Calculated properties

At the GGA-PBEsol level, SrMn7O12 (Im-3) (-3% (001) biaxial strain) shows an average volume per atom of 9.6 Å3/atom. At the rVV10 level, ordered SnSe1.25S0.75 (Pm) shows an average volume per atom of 25.9 Å3/atom. At the SOGGA level, Ni2Cu2InSn (P-6m2) shows an average volume per atom of 13.9 Å3/atom. According to GGA-PBEsol, Pb2Sn2SeS3 (Cmmm) (+1% strain applied along the [001] axis) has an average volume per atom of 25.4 Å3/atom. According to r²SCAN, ε-FeSi has an average volume per atom of 10.7 Å3/atom. According to GGA-PBEsol, Hf3Si2O10 (R-3m) has an average volume per atom of 9.5 Å3/atom. According to r²SCAN, Au3Cu4Si (P4/mmm) has an average volume per atom of 14.1 Å3/atom. At the r²SCAN level, ZrCrCu (P4/nmm) (remark: not the ground state; doubtful) shows an average volume per atom of 15.2 Å3/atom. At the r²SCAN level, ordered Mg0.5Hg0.5S (Cm) (+1% (001) biaxial strain) shows an average volume per atom of 24.4 Å3/atom. At the r²SCAN level, reidite (ZrSiO4) (external pressure of 12 GPa) shows an average volume per atom of 9.4 Å3/atom. Experimentally, ZrSiO4 (I41/a) at ambient pressure has a volume of 9.81 Å³/atom (diffraction). At the PET-OMat-S (machine-learned potential) level, UMn2Sn2 (I4/mmm) (remark: not the ground state; doubtful: it relaxed to a cell whose proportions differ from the given one's by over 8%) shows an average volume per atom of 21.7 Å3/atom. At the MACE-MPA-0 (machine-learned potential) level, LiBSe2 (I-42d) (-1.5% strain applied along the [001] axis) shows an average volume per atom of 18.1 Å3/atom. At the HSE level, Rh2TiGe (Fm-3m) shows an average volume per atom of 14.1 Å3/atom. According to r²SCAN, PdCuAuIn (Pmmm) (external pressure of 4.5 GPa) has an average volume per atom of 15.6 Å3/atom. At the HSE level, Ti2TaMoC3 (P-1) (-1% (010) biaxial strain) shows an average volume per atom of 11.4 Å3/atom. According to r²SCAN, Sc2PtAl4Ge2 (I4/mmm) has an average volume per atom of 17.9 Å3/atom. According to GGA-PBEsol, Ta3Co2Ga3 (P-62m) has an average volume per atom of 14.7 Å3/atom. At the SevenNet-0 (machine-learned potential) level, Cr2Ge4SeTe5 (C2/m) shows an average volume per atom of 25.3 Å3/atom. According to GGA-PBEsol, Mg2Cd5STe6 (Cm) has an average volume per atom of 32.4 Å3/atom. According to r²SCAN, GaAl2C (R-3m) has an average volume per atom of 14.6 Å3/atom. According to r²SCAN, Co2B (I4/mcm) (-1.2% biaxial strain in the (001) plane) (remark: doubtful) has an average volume per atom of 8.5 Å3/atom. When unstrained Co2B (I4/mcm) is measured, the volume is 8.85 Å³/atom (diffraction). At the r2SCAN+D3(BJ) level, Ge3As2Sb (C2/m) (+1.5% biaxial strain in the (001) plane) shows an average volume per atom of 25.6 Å3/atom. At the PET-OMat-S (machine-learned potential) level, Y2Zr2Rh3 (R-3m) (+1% biaxial strain in the (0001) plane) shows an average volume per atom of 21.5 Å3/atom. According to r2SCAN+D3(BJ), NbWMoSe6 (Cm) (external pressure of 2 GPa) has an average volume per atom of 20.0 Å3/atom.